[MACE-MPA-0+D3(BJ) (machine-learned potential)] MgCd4ZnSe6 (Pm, no. 6), neutral hydrogen interstitial defect, 24-atom supercell, elemental reference states: formation energy = 1.2 eV
[r2SCAN] Sn4SeS3 (Pm): calculated band gap = 0.9 eV [experimental value: SnS0.75Se0.25 (alloy, orthorhombic, Pnma): smallest direct gap = 1.2 eV (film, UV-Vis transmission)]